{"formula": "In3Cu5O4", "sg": "Pm", "xc": "DFT (PBEsol)", "enthalpy of formation [eV atom⁻¹]": -0.45}
{"formula": "SnPbSeTe", "sg": "No. 123", "xc": "DFT (PBEsol)", "remark": "doubtful: it includes the strain energy of another functional's geometry", "enthalpy of formation [eV atom⁻¹]": -0.35}
{"formula": "TaNbN", "sg": "No. 129", "xc": "r2SCAN meta-GGA", "enthalpy of formation [eV atom⁻¹]": -0.81}
{"formula": "InGa2Bi3", "sg": "No. 156", "xc": "DFT (PBEsol)", "enthalpy of formation [eV atom⁻¹]": 0.07}
{"formula": "AlN", "xc": "DFT (PBE)", "enthalpy of formation [eV atom⁻¹]": -1.56, "expt.": "formation enthalpy -318 kJ/mol (298 K, Kubaschewski thermochemical tables)"}
{"formula": "Zn2SiO4", "sg": "No. 55", "xc": "AM05", "remark": "doubtful: it includes the strain energy of another functional's geometry", "enthalpy of formation [eV atom⁻¹]": -1.86, "expt.": "Zn2SiO4 (R-3): formation enthalpy -1636.7 kJ/mol (298 K)"}
{"formula": "Ta2SbVO10", "sg": "No. 6", "xc": "DFT (PBE)", "remark": "doubtful: it includes the strain energy of another functional's geometry", "enthalpy of formation [eV atom⁻¹]": -2.19}
{"formula": "L21 Cu2NiSn", "xc": "AM05", "remark": "doubtful: it includes the strain energy of another functional's geometry", "enthalpy of formation [eV atom⁻¹]": 0.02, "expt.": "Cu2NiSn (alloy, Fm-3m): formation enthalpy -56.39 kJ/mol, or -0.1461 eV/atom (298 K, tin solution drop calorimetry)"}
{"formula": "BeZn2Se3", "sg": "No. 71", "xc": "revPBE", "remark": "doubtful: it includes the strain energy of another functional's geometry", "enthalpy of formation [eV atom⁻¹]": -0.26}
{"formula": "BaSr2VAs3", "sg": "Cmce", "xc": "DFT (PBE)", "enthalpy of formation [eV atom⁻¹]": -0.90}
{"formula": "LaScAl2O6", "sg": "I-42m", "xc": "SevenNet-0+D3(BJ) (machine-learned potential)", "enthalpy of formation [eV atom⁻¹]": -3.34}
{"formula": "ordered HfS1.5Te0.5", "sg": "No. 156", "xc": "r2SCAN+rVV10", "remark": "doubtful: it includes the strain energy of another functional's geometry", "enthalpy of formation [eV atom⁻¹]": -1.41}
{"formula": "ordered Hf0.4Zr0.6C", "sg": "No. 166", "xc": "PET-OMat-S (machine-learned potential)", "enthalpy of formation [eV atom⁻¹]": -0.95}
{"formula": "Hf3Se4Te2", "sg": "No. 156", "xc": "DFT-LDA", "enthalpy of formation [eV atom⁻¹]": -1.16}
{"formula": "WMoSe2Te2", "sg": "No. 187", "xc": "DFT (PBE)", "remark": "doubtful: it includes the strain energy of another functional's geometry", "enthalpy of formation [eV atom⁻¹]": -0.29}
{"formula": "Hf2Mo3N5", "sg": "I4/mmm", "xc": "DFT-LDA", "enthalpy of formation [eV atom⁻¹]": -1.42}
{"formula": "MoSi3C4", "sg": "P3m1", "xc": "DFT-LDA", "remark": "doubtful: it includes the strain energy of another functional's geometry", "enthalpy of formation [eV atom⁻¹]": -0.02}
{"formula": "α-WSi2", "xc": "DFT (PBEsol)", "remark": "doubtful: it includes the strain energy of another functional's geometry", "enthalpy of formation [eV atom⁻¹]": -0.44, "expt.": "formation enthalpy -91.8 kJ/mol"}
{"formula": "RuNbO4", "sg": "No. 65", "xc": "DFT-LDA", "remark": "doubtful: it includes the strain energy of another functional's geometry", "enthalpy of formation [eV atom⁻¹]": -2.17}
{"formula": "GaSbSeTe2", "sg": "No. 44", "xc": "DFT (PBE)", "enthalpy of formation [eV atom⁻¹]": -0.08}
{"formula": "cubic Cu2Se", "sg": "Fm-3m", "xc": "PW91", "enthalpy of formation [eV atom⁻¹]": 0.10, "expt.": "formation enthalpy -55 kJ/mol (α cubic)"}
{"formula": "Pd2Ni5", "sg": "Immm", "xc": "MACE-MPA-0 (machine-learned potential)", "enthalpy of formation [eV atom⁻¹]": 0.04}
{"formula": "K2TaBiO6", "sg": "Fm-3m", "xc": "r2SCAN meta-GGA", "enthalpy of formation [eV atom⁻¹]": -2.07}
{"formula": "Hg2Zn2SeSTe2", "sg": "P3m1", "xc": "DFT (PBEsol)", "enthalpy of formation [eV atom⁻¹]": -0.34}